Simulation summary

Compound & Symmetry & System & Functional & Remark & Result & experimental value \\
\hline
bialkali antimonide CsK$_2$Sb(110) surface & - & 12.1 Å thin film & HSEsol & - & ionization potential (IP) 2.72 eV & CsK2Sb (Fm-3m): ionisation energy 1.9 eV (film, photoemission threshold) \\
Y$_6$AuAg$_5$(001) surface & P2/m, #10 & 7.6 Å thin film & r²SCAN & - & surface energy γ 1.13 J/m² & - \\
HfZrS$_2$Se$_2$ & - & As$_{S}$ (next to 2 Hf and 1 Zr) in a sheet, 1 of 12 replaced & r²SCAN & doubtful & E$_{vac}$ − E$_F$ 6.21 eV & - \\
MoGaO$_3$(110) surface & C2/c, #15 & 13.4 Å thin film & HISS & not the ground state & net spin moment 0.40 μB/atom & - \\
Ca$_3$AsClBr$_2$ & P4/mmm, #123 & Sb$_{As}$, 1 of 4 replaced & HSE & doubtful: it includes the strain energy of another functional's geometry & energy of substitution 0.75 eV & - \\
ZrNb$_2$C$_2$(100) surface & Immm, #71 & 4.8 Å thin film & BEEF-vdW & doubtful: it includes the strain energy of another functional's geometry & surface energy γ 3.11 J/m² & - \\
LaCoNi & P-6m2 & neutral Ni-on-Co antisite, 24-atom cell, from the pure elements & GGA-PBEsol & - & formation energy E$_f$ -0.60 eV & - \\
MgCdZn$_4$Te$_6$ & Pmm2, #25 & Te$_{i}^{0}$, supercell size: 24 atoms, reference: pure elements & r²SCAN & - & formation energy E$_f$ 2.17 eV & - \\
SrSnO$_3$ & Cmcm, #63 & Pb$_{Sn}$, 1 of 6 replaced & DD-r²SCANH & - & computed widest band gap in the vicinity of the Fermi level 4.582 eV; computed HOMO-LUMO energy gap ΔE$_{HL}$ 4.582 eV & SrSnO3 (Pnma): optical gap 3.88 eV (298 K, direct allowed, undoped sample, UV-visible absorption) \\
ScIn$_2$S$_4$ & Imma, #74 & Ga$_{In}$ (4-fold site), 1 of 8 replaced & GGA-PBEsol & - & near-Fermi-level density of states (DOS, window half-width ≈ 0.4 eV) 0.380 states/eV per atom & - \\
Sr$_2$MgAu$_4$In$_3$ & C222, #21 & Li$_{Au}$ (site 1 of 3), 1 of 12 replaced & GGA-PBEsol & - & energy of substitution 0.17 eV & - \\
Y$_4$PtAl$_3$ & Pmm2, #25 & Ir$_{Pt}$, 1 of 4 replaced & vdW-DF3-opt1 & - & energy of substitution 0.70 eV & - \\
CoPdNi2 & P-6m2 & (11-20) surface, 5.1 Å film & vdW-DF-C09 & - & near-Fermi-level density of states (DOS, window half-width ≈ 0.2 eV) 1.358 states/eV per atom; spin polarization near E$_F$ -81.49 %; largest atomic spin magnetic moment 1.902 μB & - \\
Sc$_4$GeO$_8$ & C2/m, #12 & Vac$_{Sc}^{0}$ (4-fold site), supercell size: 26 atoms, reference: pure elements & MS1 & doubtful: it includes the strain energy of another functional's geometry & formation energy E$_f$ 11.80 eV & - \\
Ca$_3$N$_2$(11$\bar{2}$0) surface & P$\bar{3}$m1, #164 & 9.6 Å thin film & r²SCAN & - & E$_{vac}$ − E$_{CBM}$ 1.97 eV & - \\
Hf$_2$ZrSe$_2$Te$_4$ & P3m1, #156 & - & r²SCAN+D3(BJ) & - & a-axis lattice constant 3.907 angstrom; c-axis lattice parameter 19.77 angstrom & - \\